DFT results

Calculations on zinc blende indium(III) phosphide (F-43m) ((110)-plane biaxial strain: -0.75%) with r²SCAN yield a wavenumber of the lowest-lying optical phonon at the Brillouin zone centre (negative if imaginary) of 298.2 cm-1, an average κL at room temperature of 76.70 W/m·K and a lattice thermal conductivity (κxx + κyy + κzz)/3 at room temperature with one isotope per element of 77.54 W/m·K. In the lab, unstrained InP (zincblende, F-43m) shows a thermal conductivity of 70 W/(m K) (298 K).

Calculations on Co3CuAl2 intermetallic (P4mm) with HSE (remark: doubtful: it relaxed to a cell whose proportions differ from the given one's by over 8%) yield an average DOS within approximately ±0.2 eV of the Fermi level of 0.285 states/eV per atom, a spin polarisation near the Fermi level of -21.94 %, a Hill shear modulus of 64.22 GPa, a Hill Young's modulus EH of 163.4 GPa, a C11 of 161.6 GPa and a C12 of 105.5 GPa.

Calculations on Ta2VMo3 intermetallic (P4/mmm) with GGA-PBEsol yield a wavenumber of the lowest-lying optical phonon at the Brillouin zone centre (negative if imaginary) of 66.84 cm-1, a phonon contribution to the basal-plane electrical resistivity at room temperature of 5.022 μΩ·cm, a phonon-limited electrical resistivity ρc at room temperature of 6.015 μΩ·cm, an electron-phonon mass enhancement parameter λ of 0.293 and an electronic mean free path ℓ at room temperature of 13.39 nm.

Calculations on the lead mercury tin sulfide PbHgSnS3 (P3m1) with MACE-MPA-0 (machine-learned potential) yield a heat of formation of -0.31 eV per atom.

With HSE06+BSE, we obtain for the barium lanthanum niobium oxide Ba2LaNbO6 (R-3) (remark: doubtful) a binding energy of the first direct exciton of 0.689 eV, a lowest bright exciton energy of 4.283 eV and a n at 589 nm including e–h interaction of 2.235.

Calculations on MnAl2S2Se2 (P1) with r²SCAN+rVV10 yield a heat of formation of -1.15 eV per atom.

With rVV10, we obtain for molybdenum(VI) oxide-II a volume per atom of 12.9 Å^3/atom. Measurements on MoO3 (Pnma) find a volume of 12.69 Å³/atom (diffraction).

With r²SCAN, we obtain for Au4Sn3 intermetallic (I4/mmm) an average DOS within approximately ±0.2 eV of the Fermi level of 0.323 states/eV per atom.

With HSE, we obtain for MgGa2SnAs4 (I-42m) a calculated bandgap energy of 1.08 eV.

Calculations on the nickel scandium oxide NiSc2O (R3m) with r²SCAN yield a volume per atom of 13.9 Å^3/atom.

Calculations on TiNiPd2 (P4/mmm) (at 3 GPa) with PET-OMat-S (machine-learned potential) yield a wavenumber of the lowest-lying optical phonon at the Brillouin zone centre (negative if imaginary) of 128.5 cm-1.

Calculations on CsBaSrO6I (R3) with optB86b-vdW (remark: doubtful: it includes the strain energy of another functional's geometry) yield a CsSr2O6I–CsBa2O6I mixing energy (R3 endmembers as reference) of -0.331 meV atom⁻¹.

With HSE, we obtain for Cu2ZnCdV2O8 (C2/m) ((001)-plane biaxial strain: +3%) a calculated bandgap energy of 2.56 eV.

Calculations on the molybdenum tungsten silicide MoWSi4 (Cmmm) with PBEsol+DMFT yield a calculated bandgap energy of 0.00 eV.

With SevenNet-l3i5 (machine-learned potential), we obtain for the chromium tantalum carbide Cr2Ta2C3 (C2/m) ((010)-plane biaxial strain: +1%) an energy relative to the unstrained structure of 2.581 meV atom⁻¹ and a mean in-plane stress σ∥ (positive = tensile) of 3.782 GPa.

Calculations on the gallium aluminum phosphide GaAl4P5 (I-4) ((110)-plane biaxial strain: -0.5%) with r²SCAN yield a wavenumber of the lowest-lying optical phonon at the Brillouin zone centre (negative if imaginary) of 142.1 cm-1, a mean electronic dielectric constant ε∞ of 7.694 and a zero-frequency electronic refractive index (directional average) of 2.774.